formula & space group & case & theory & remark & result & lab value \\
\hline
TaNbW2S4Se4 & P-6m2 & ε_biax = -1.6% in the (0001) plane & optB88-vdW & - & electronic DOS in a window of about ±0.4 eV centered on the Fermi energy 0.402 states/eV per atom & - \\
RuCoCu4Al6 & P2/m & at 3 GPa & PW91 & - & electronic DOS in a window of about ±0.4 eV centered on the Fermi energy 0.436 states/eV per atom & - \\
Ni2AuSn & Fm-3m & - & DFT (PBE) & - & electronic DOS in a window of about ±0.4 eV centered on the Fermi energy 0.581 states/eV per atom & - \\
HfW3C2 & P63/mmc & ε_biax = +2% in the (0001) plane & vdW-DF-cx & - & electronic DOS in a window of about ±0.4 eV centered on the Fermi energy 0.770 states/eV per atom; E_strain 13.57 meV per atom; direction-averaged in-plane stress σ_ip (positive for tension) 7.248 GPa & - \\
spinel ferrous chromite & - & ε_biax = +1% in the (001) plane & r2SCAN+rVV10 & doubtful & electronic DOS in a window of about ±0.4 eV centered on the Fermi energy 0.385 states/eV per atom; spin polarization ratio near the Fermi energy 98.86 % & - \\
HfMoSi & Pnma & - & AM05 & - & electronic DOS in a window of about ±0.4 eV centered on the Fermi energy 0.431 states/eV per atom & - \\
WTiO4 & Pmn21 & 4 GPa & LAK & - & electronic DOS in a window of about ±0.4 eV centered on the Fermi energy 0.415 states/eV per atom & - \\
TaNbCN & P3m1 & fixed TaMoCN cell & DFT (r2SCAN) & - & electronic DOS in a window of about ±0.4 eV centered on the Fermi energy 0.443 states/eV per atom & - \\
Y166 (YMn6Sn6) & P6/mmm & - & SCAN & - & electronic DOS in a window of about ±0.4 eV centered on the Fermi energy 0.715 states/eV per atom; spin polarization ratio near the Fermi energy -36.47 %; largest single-site spin moment (m_max) 3.197 μB & ordered moment 1.95 μB (single crystal, for Mn, 1.5 K, single-crystal neutron diffraction) \\
ZnMnSeTe & Pm & - & DFT (PBEsol) & - & electronic DOS in a window of about ±0.4 eV centered on the Fermi energy 0.444 states/eV per atom; largest single-site spin moment (m_max) 3.949 μB & - \\
WMo3N4 & P63mc & 7.5 GPa & AM05 & - & electronic DOS in a window of about ±0.4 eV centered on the Fermi energy 0.388 states/eV per atom & - \\
LaIr3 & R-3m & - & DFT (PBEsol) & doubtful: the average over energy may be far from the value at the Fermi level itself, and can even change the other way & electronic DOS in a window of about ±0.4 eV centered on the Fermi energy 0.870 states/eV per atom & - \\
La3Ta2N3O4 & I-4m2 & uniaxially strained by -0.75% along [110] & PW91 & - & electronic DOS in a window of about ±0.4 eV centered on the Fermi energy 0.262 states/eV per atom & - \\
Zr3O & R32 & uniaxially strained by -2% along [11-20] & DFT-LDA & - & electronic DOS in a window of about ±0.4 eV centered on the Fermi energy 0.640 states/eV per atom; E_strain 3.220 meV per atom; uniaxial stress (+ tensile, − compressive) -2.879 GPa & - \\
MnTi2O4 & Fd-3m & - & SCAN & - & electronic DOS in a window of about ±0.4 eV centered on the Fermi energy 0.458 states/eV per atom; spin polarization ratio near the Fermi energy -80.71 %; largest single-site spin moment (m_max) 4.334 μB & - \\
Hf2VC3 & P21/m & - & LDA (VWN) & - & electronic DOS in a window of about ±0.4 eV centered on the Fermi energy 0.342 states/eV per atom & - \\